DFT results

WC gives PbSnO<sub>3</sub> (space group Cmcm) a computed smallest valence-to-conduction band gap at the same k-point of 2.153 eV. Measurements on PbSnO3 (Fd-3m) find a band gap of 2.8 eV (powder, UV-vis diffuse reflectance).
LDA gives B<sub>3</sub>NP<sub>2</sub> (space group Imm2) a computed smallest valence-to-conduction band gap at the same k-point of 1.067 eV.